Compound  Symmetry  System  Method  Remark  Result  experiment
AlGaBAs<sub>3</sub>  Pm  indium on the gallium site (site 1 of 2), 1 out of 4  PBEsol+D3  -  computed widest gap in the density of states around E<sub>F</sub> 0.421 eV; computed HOMO-LUMO energy gap ΔE<sub>HL</sub> 0.421 eV  -
AlIn<sub>5</sub>N<sub>6</sub>  P3m1  -  DFT (r2SCAN)  -  computed widest gap in the density of states around E<sub>F</sub> 0.224 eV; computed HOMO-LUMO energy gap ΔE<sub>HL</sub> 0.224 eV  -
GaZn<sub>2</sub>LiSe<sub>4</sub>  I-42m  neutral gallium-on-lithium antisite defect, 40-atom supercell  hybrid DFT (HSE06)  -  computed widest gap in the density of states around E<sub>F</sub> 1.686 eV; computed HOMO-LUMO energy gap ΔE<sub>HL</sub> 0.980 eV  -
W<sub>2</sub>AgYO<sub>8</sub>  C2/m  neutral oxygen vacancy (site 3 of 5), 24-atom supercell  DFT-PBEsol  -  computed widest gap in the density of states around E<sub>F</sub> 1.283 eV; computed HOMO-LUMO energy gap ΔE<sub>HL</sub> 1.147 eV  -
MgGaAlO4  C2/m  neutral Al-on-Mg antisite, 42-atom cell  DFT (r2SCAN)  -  computed widest gap in the density of states around E<sub>F</sub> 4.191 eV; computed HOMO-LUMO energy gap ΔE<sub>HL</sub> 0.000 eV  -
Ti<sub>3</sub>GeO<sub>8</sub>  P2  neutral oxygen interstitial, 24-atom supercell  HISS  -  computed widest gap in the density of states around E<sub>F</sub> 4.634 eV; computed HOMO-LUMO energy gap ΔE<sub>HL</sub> 4.634 eV  -
In<sub>2</sub>Sc<sub>2</sub>Y<sub>3</sub>N<sub>7</sub>  Imm2  neutral yttrium vacancy (site 3 of 3), 28-atom supercell  DFT (r2SCAN)  doubtful: the moment doesn't fit the electron count, so bands are partly filled on this k-mesh  computed widest gap in the density of states around E<sub>F</sub> 1.130 eV; computed HOMO-LUMO energy gap ΔE<sub>HL</sub> 0.000 eV  -
delafossite CuYO<sub>2</sub>  R-3m  -  DD-r2SCANH  -  computed widest gap in the density of states around E<sub>F</sub> 4.566 eV; computed HOMO-LUMO energy gap ΔE<sub>HL</sub> 4.566 eV  CuYO2 (phase not stated): optical gap 3.5 eV
KCuSe  P63/mmc  -  hybrid DFT (HSE06)  -  computed widest gap in the density of states around E<sub>F</sub> 1.366 eV; computed HOMO-LUMO energy gap ΔE<sub>HL</sub> 1.366 eV  -
Si<sub>7</sub>CGe<sub>6</sub>  R3  neutral fluorine interstitial, 28-atom supercell  SOGGA  doubtful  computed widest gap in the density of states around E<sub>F</sub> 0.390 eV  -
Bi<sub>6</sub>TeO<sub>12</sub>  R-3  sulfur on the oxygen site (next to 1 Te), 1 out of 24  DFT-PBEsol  -  computed widest gap in the density of states around E<sub>F</sub> 1.897 eV; computed HOMO-LUMO energy gap ΔE<sub>HL</sub> 1.897 eV  -
M'-lutetium orthotantalate  P2/c  -  HISS  -  computed widest gap in the density of states around E<sub>F</sub> 6.523 eV; computed HOMO-LUMO energy gap ΔE<sub>HL</sub> 6.523 eV  -
chalcopyrite magnesium silicon arsenide  -  gold on the silicon site, x_Au = 6.25%  r2SCAN+D3(BJ)-ATM  doubtful: the moment doesn't fit the electron count, so bands are partly filled on this k-mesh  computed widest gap in the density of states around E<sub>F</sub> 0.859 eV; computed HOMO-LUMO energy gap ΔE<sub>HL</sub> 0.000 eV  undoped MgSiAs2 (I-42d): band gap 1.83 eV
Cu4MnSi2S7  P1  neutral S vacancy (site 4 of 4), 28-atom cell  DFT-PBEsol  -  computed widest gap in the density of states around E<sub>F</sub> 0.603 eV; computed HOMO-LUMO energy gap ΔE<sub>HL</sub> 0.603 eV  -
Sc5Al3N8  P4mm  neutral Al vacancy (site 2 of 2), 32-atom cell  MS-B86bl  doubtful: the moment doesn't fit the electron count, so bands are partly filled on this k-mesh  computed widest gap in the density of states around E<sub>F</sub> 0.437 eV; computed HOMO-LUMO energy gap ΔE<sub>HL</sub> 0.000 eV  -
RhKTe<sub>2</sub>  R3m  manganese on the rhodium site, 1 out of 7  DFT (r2SCAN)  -  computed widest gap in the density of states around E<sub>F</sub> 0.512 eV; computed HOMO-LUMO energy gap ΔE<sub>HL</sub> 0.000 eV  -
W<sub>2</sub>SSe<sub>2</sub>Te  P3m1  neutral selenium-on-tungsten antisite defect (next to 3 S and 3 Se), 24-atom supercell  GW (G0W0 from r2SCAN)  doubtful  computed widest gap in the density of states around E<sub>F</sub> 0.419 eV; computed HOMO-LUMO energy gap ΔE<sub>HL</sub> 0.419 eV  -
hafnium germanate  P-42<sub>1</sub>m  gallium on the germanium site, 1 out of 4  DFT-PBEsol  -  computed widest gap in the density of states around E<sub>F</sub> 2.796 eV; computed HOMO-LUMO energy gap ΔE<sub>HL</sub> 0.000 eV  -
Cd4Hg2SSe5  R3  -  DD-PBE0  -  computed widest gap in the density of states around E<sub>F</sub> 0.846 eV; computed HOMO-LUMO energy gap ΔE<sub>HL</sub> 0.846 eV  -
Zn<sub>2</sub>HgSSe<sub>2</sub>  Cm  -  hybrid DFT (HSE06)  -  computed widest gap in the density of states around E<sub>F</sub> 1.432 eV; computed HOMO-LUMO energy gap ΔE<sub>HL</sub> 1.432 eV  -
Sc<sub>4</sub>C<sub>3</sub>  I-43d  lead on the scandium site, 1 out of 16  M06-SX  -  computed widest gap in the density of states around E<sub>F</sub> 0.768 eV; computed HOMO-LUMO energy gap ΔE<sub>HL</sub> 0.559 eV; net magnetic moment of the simulation cell (spin only) 1 μB; maximum local spin moment 0.138 μB  -
Zn<sub>3</sub>HgSSe<sub>3</sub>  P1  iodine on the selenium site (next to 4 Zn), 1 out of 12  hybrid DFT (HSE06)  -  computed widest gap in the density of states around E<sub>F</sub> 1.371 eV; computed HOMO-LUMO energy gap ΔE<sub>HL</sub> 0.000 eV  -
Rb<sub>4</sub>FrH<sub>5</sub>  Immm  chlorine on the hydrogen site (site 1 of 3), 1 out of 15  DD-RSH-CAM  -  computed widest gap in the density of states around E<sub>F</sub> 5.598 eV; computed HOMO-LUMO energy gap ΔE<sub>HL</sub> 5.598 eV  -
EuI2  P21/c  S substituting for I (4-fold site), 1 in 16  DFT (r2SCAN)  -  computed widest gap in the density of states around E<sub>F</sub> 1.898 eV; computed HOMO-LUMO energy gap ΔE<sub>HL</sub> 0.000 eV  -